First-principles data

- BaRh3Si6 in Cmcm: r²SCAN average volume per atom 17.5 Å3/atom
- Sn2BiSb in R-3m: r2SCAN+rVV10 average volume per atom 29.6 Å3/atom
- CaHoCuSe2S in Cmcm: r²SCAN average volume per atom 21.8 Å3/atom
- YMg14Co in Pm: r²SCAN average volume per atom 22.4 Å3/atom
- CsCeCrO4 in Imma: r2SCAN+U average volume per atom 16.2 Å3/atom
- GdRuO4 in C2/c: r²SCAN average volume per atom 12.3 Å3/atom
- La3WO6Cl3 in P6_3/m: r²SCAN average volume per atom 16.2 Å3/atom [expt.: volume = 16.01 Å³/atom (295 K, diffraction)]
- C22H19NOSe in P1: r2SCAN+rVV10 average volume per atom 9.9 Å3/atom [expt.: volume = 10.32 Å³/atom (100 K, diffraction)]